| compound | space group | system | measured | method | remark | result |
|---|---|---|---|---|---|---|
| AlGdO3 perovskite | - | Sn atom occupying an Al lattice site (Sn_Al), 1/8 substitution | - | SevenNet-l3i5 (machine-learned potential) | - | substitutional energy 6.05 eV |
| rocksalt PbTe | Fm-3m, cubic | Rh atom occupying a Pb lattice site (Rh_Pb), 1/16 substitution | - | HLE17 | - | cell spin magnetic moment 1 Bohr magnetons; largest local spin magnetic moment μ_spin 0.605 Bohr magnetons |
| tetragonal Ag2BaMg6 | P4/mmm, tetragonal | In atom occupying a Mg lattice site (In_Mg) (site 2 of 3), 2.08% In-doped | - | r²SCAN+SOC | - | average DOS within approximately ±0.4 eV of the Fermi level 0.464 states/eV per atom |
| Ti2TaNbC4 | P4mm | (110) surface, 11.0 Å film | - | r²SCAN | - | surface energy σ 1.68 J/m² |
| beta-As2Te3 | R-3m, rhombohedral | freestanding sheet, 2-layer-thick film | - | PBEsol+D3 | - | conduction band minimum below the vacuum level 4.28 eV |
| trigonal Ge2Ni5Ru2Si2 | P3m1, trigonal | Mn atom occupying a Ni lattice site (Mn_Ni) (next to 1 Ge, 3 Ni, 6 Ru and 4 Si), 1/15 substitution | - | optB86b-vdW | doubtful: it includes the strain energy of another functional's geometry | substitutional energy 0.53 eV |
| monoclinic Cl2Ni3O10Se4 | C2/m, monoclinic | - | a = 7.17, b = 13.7, c = 5.63 Å (powder, rotation electron diffraction, on the paper's own axes) | r²SCAN | not the ground state | length of lattice vector a 7.254 Å; lattice parameter b 13.79 Å; lattice constant c 5.753 Å |
| tetragonal MoSbTi2 | P4/mmm, tetragonal | (1 1 0) surface plane, thickness t = 12.0 Å | - | HISS | - | average DOS within approximately ±0.2 eV of the Fermi level 0.383 states/eV per atom |